DFT results

PW91 predicts that orthorhombic Pt3SiGe (space group Cmcm) (remark: doubtful: it includes the strain energy of another functional's geometry) has a heat of formation of -0.53 eV/atom.
r2SCAN predicts that trigonal Mn9Ag2IrN3 (space group P-3m1) (remark: doubtful: it includes the strain energy of another functional's geometry) has a heat of formation of -0.38 eV/atom.
LDA predicts that an ultrathin sheet of SnGeBi4Se8 has a heat of formation of -0.25 eV/atom.
PET-OMAD-S+D3(BJ) (machine-learned potential) predicts that HfZr3Si4Se4 (space group I4mm) has a heat of formation of -1.24 eV/atom.
PBE gives trigonal CoAuCu2Sn4 (space group P3m1) a heat of formation of -0.07 eV/atom.
rev-vdW-DF2 predicts that rhombohedral ScGeBiTe4 (space group R3m) has a heat of formation of -0.53 eV/atom.
LDA predicts that trigonal CdZnSSe (space group P3m1) (remark: doubtful: it includes the strain energy of another functional's geometry) has a heat of formation of -0.62 eV/atom.
PBE+D3(BJ) gives monoclinic WMoS2Se2 (space group Pm) a heat of formation of -0.79 eV/atom.
PBE predicts that Ba2TiRuO6 (space group P4/mmm) has a heat of formation of -2.42 eV/atom.
LAK gives monoclinic LiTaO3 (space group C2/m) (remark: doubtful: it includes the strain energy of another functional's geometry) a heat of formation of -2.96 eV/atom. As measured, LiTaO3 (hexagonal, R3c) has a formation enthalpy of -1419.2 kJ/mol (298 K).
PBE gives monoclinic Hf2Zr3N5 (space group C2/m) a heat of formation of -1.77 eV/atom.
r2SCAN gives orthorhombic InGaS2 (space group Pmn21) (remark: doubtful: it relaxed to a cell whose proportions differ from the given one's by over 8%) a heat of formation of -0.71 eV/atom.
PBE+D3(BJ) gives an ultrathin sheet of monoclinic In2GaAlSe6 (space group Cm) (1-layer slab) a heat of formation of -0.48 eV/atom.
PBE+D3 predicts that CuPt-ordered InGaSb2 (space group R3m) (remark: doubtful: it includes the strain energy of another functional's geometry) has a heat of formation of -0.12 eV/atom.
PBEsol gives cubic RbKW2O6 (space group Fm-3m) a heat of formation of -2.18 eV/atom.
LDA gives trigonal Al5InAs6 (space group P31m) (remark: doubtful: it includes the strain energy of another functional's geometry) a heat of formation of -0.42 eV/atom.
PBE predicts that orthorhombic CaZrGa2Pb2 (space group Amm2) has a heat of formation of -0.24 eV/atom.
AM05 predicts that monoclinic Ga3AsP2 (space group Cc) (remark: doubtful: it includes the strain energy of another functional's geometry) has a heat of formation of -0.38 eV/atom.
PBE gives monoclinic Ga3AlS6 (space group Cm) a heat of formation of -0.70 eV/atom.
SevenNet-0 (machine-learned potential) gives EuS (space group Fm-3m) a heat of formation of -2.17 eV/atom. In the lab, it shows a formation enthalpy of -443.5 kJ/mol.
PBEsol gives WNi4 (space group I4/m) (remark: doubtful: it includes the strain energy of another functional's geometry) a heat of formation of -0.11 eV/atom.
SevenNet-0 (machine-learned potential) predicts that an ultrathin sheet of monoclinic PbSnO2 (space group P21/m) (1-layer slab) (remark: doubtful: it includes the strain energy of another functional's geometry) has a heat of formation of -1.24 eV/atom.
PBEsol gives orthorhombic GeSe (remark: doubtful: it includes the strain energy of another functional's geometry) a heat of formation of -0.23 eV/atom. As measured, GeSe (Pnma) has a formation enthalpy of -50.3 kJ/mol, or -0.261 eV/atom (298.15 K, fluorine combustion calorimetry).
PBEsol gives orthorhombic MgHg2ZnS4 (space group Pmm2) a heat of formation of -0.63 eV/atom.
PBE gives monoclinic Zn6WTeN8 (space group Pm) (remark: doubtful: it includes the strain energy of another functional's geometry) a heat of formation of 0.03 eV/atom.
PBE predicts that CdFe3O4 (space group Fmmm) (remark: not the ground state) has a heat of formation of -0.88 eV/atom.
PET-MAD-S 1.6 (machine-learned potential) gives L12 PtCu3 a heat of formation of -0.16 eV/atom. In experiments on it, the formation enthalpy is -43.2 kJ/mol.
PET-OMAD-S (machine-learned potential) predicts that trigonal Ge4Si3C (space group P3m1) has a heat of formation of 0.30 eV/atom.
BLYP gives TaNbN2 (space group Pc) (remark: doubtful: it includes the strain energy of another functional's geometry) a heat of formation of -1.02 eV/atom.
WC gives monoclinic PtPdTe4 (space group P21/c) (remark: doubtful: it includes the strain energy of another functional's geometry) a heat of formation of -0.28 eV/atom.
PET-OMat-S (machine-learned potential) gives rhombohedral Au3Y3Se5S (space group R3) a heat of formation of -1.05 eV/atom.
optB86b-vdW gives TaW2 (space group Fmmm) (remark: doubtful: it includes the strain energy of another functional's geometry) a heat of formation of -0.06 eV/atom.